Calculated properties

Formula	Space group	Case	Functional	Remark	Result	lab value
BaCu2GeSn	No. 107	+2.4% biaxial (001) strain at constant perpendicular cell length	MACE-MPA-0 (machine-learned potential)	-	strain energy 10.12 meV/atom; direction-averaged in-plane stress σ_ip (positive for tension) 2.835 GPa	-
Fe4Hf3V	No. 123	-	PBEsol	-	lowest optical-branch frequency at the BZ center (negative for an imaginary mode) 54.11 cm⁻¹	-
AuPd5	No. 12	-	HSE06	-	calculated energy gap 0.00 eV	-
Rh3ReAs4	Pm	-	PBEsol	-	Debye temperature from elastic constants 329.4 K	-
gold trichloride (AuCl3)	No. 14	biaxially strained by -1% in the (001) plane	GLLB-SC	-	calculated direct gap E_g,dir 2.605 eV	-
MgS3SeZn3	No. 8	-	N12	-	calculated energy gap 2.32 eV	-
BaCa4Se2Te3	No. 8	biaxially strained by +2.4% in the (010) plane	r2SCAN	-	hole effective mass m_h* harmonically averaged over directions 0.416 m_e; strain energy 8.896 meV/atom; direction-averaged in-plane stress σ_ip (positive for tension) 1.797 GPa	-
Ag2Au3Cu4Sn3	No. 156	-	PET-OMat-S (machine-learned potential)	without LO-TO splitting	highest optical phonon frequency at Γ 157 cm⁻¹	-
HfNb2Si8Ti	No. 3	-	SevenNet-0 (machine-learned potential)	-	compression modulus 149 GPa	-
Al5NiTiW	No. 3	uniaxial strain ε = -1.5% along [010]	PBEsol	-	cell volume per atom 14.3 Å3/atom	-
AlCr4PdS8	No. 216	up-up-down-down magnetic structure	HSE06	-	magnetic moment 0.00 μB/atom	-
trimanganese silicide (Mn3Si)	No. 225	-	r2SCAN+rVV10	-	heat of formation -0.13 eV atom⁻¹	formation enthalpy -0.356 eV/atom (298 K)
AuPt	No. 221	-	EAM (force field)	-	cell volume per atom 16.3 Å3/atom	-
lithium orthovanadate (Li3VO4)	No. 217	-	r2SCAN+SOC	-	cell volume per atom 8.3 Å3/atom	Li3VO4 (Pmn21): volume 10.65 Å³/atom (diffraction)
ordered Al0.5Ga0.5N	No. 166	-	LDA	doubtful: it includes the strain energy of another functional's geometry	total energy with respect to the P-3m1-ordered phase 7.271 meV/atom	-
MgMnCuPt	F-43m	-	r2SCAN	not the ground state	cell volume per atom 14.7 Å3/atom	-
C40 tantalum digermanide	-	-	SCAN	-	density of electronic states g(E) within roughly 0.2 eV on either side of the Fermi level 0.363 states/eV per atom	-
Br2Cl4STl2	No. 139	-	PBEsol	-	calculated direct gap E_g,dir 1.894 eV	-
BaAl2Ga2O7	P63/m	at 6 GPa	r2SCAN+rVV10+SOC	-	electron effective mass 0.40 m_e	-
Au2Cu3Pd3	No. 65	biaxially strained by +1% in the (001) plane	SevenNet-l3i5 (machine-learned potential)	-	cell volume per atom 14.9 Å3/atom	-
Cs4ZnCdSb2H2	Pm	+1% uniaxial strain along [001], other dimensions held	PBEsol0	-	calculated direct gap E_g,dir 2.518 eV	-
AuMgPdTa	No. 99	-	PET-OMat-S (machine-learned potential)	-	heat of formation -0.38 eV atom⁻¹	-
Ni3Sb4Sr2Zr	No. 115	-	MACE-MPA-0 (machine-learned potential)	-	cell volume per atom 22.7 Å3/atom	-
AgIn2Ni	No. 11	-	PBEsol	-	average distance from the In site to its 12 nearest neighbors 2.990 angstrom	-